Calculations on trigonal GeSi₂ [P-3m1] (ε_biax = -3% in the (0001) plane) with HSE12 yield a calculated band gap of 1.0 eV. Calculations on orthorhombic Fe₃Ga [Immm] (uniaxial [010] strain of -1%) with HSE06 yield a magnetic moment of 2.2 μB/atom. With HISS, we obtain for Ca6S5 [C2/m] a calculated smallest direct gap of 1.174 eV. With PBEsol, we obtain for SrAlSnH [P3m1] a volume of 21 Å³/atom. Calculations on triclinic TaN₂F₄ [P-1] with rVV10 (remark: doubtful: the cell's symmetry or starting geometry may have kept it from a lower structure) yield a lowest optical phonon at the zone centre (negative if imaginary) of 27.56 cm⁻¹. Calculations on Li2BaGeSe2S2 [Fmm2] with PBEsol yield a formation energy of -1.2 eV/atom. With PBEsol, we obtain for orthorhombic CsTaO₃ [Cmmm] a volume of 15 Å³/atom. Calculations on trigonal Zr₃C₂N [P-3m1] with HSEsol+SOC yield a volume of 12 Å³/atom. Calculations on hexagonal LaAgCuGa₃ [P-6m2] with HSE06 yield a density of states within about 0.2 eV of the Fermi level of 0.254 states/eV per atom. Calculations on LaScCu2O2Te2 [P4mm] (on the lattice of LuScCu2O2Te2) with r²SCAN yield a lowest optical phonon at the zone centre (negative if imaginary) of 59.65 cm⁻¹. With HSE06, we obtain for δ′-Ti₂N [I4₁/amd] (ε_biax = -1% in the (001) plane) a volume of 12 Å³/atom. Measurements on unstrained Ti2N (I41/amd) find a volume of 12.58 Å³/atom (diffraction). Calculations on TaIrGe [F-43m] with LDA (remark: doubtful: it includes the strain energy of another functional's geometry) yield a formation energy of -0.6 eV/atom.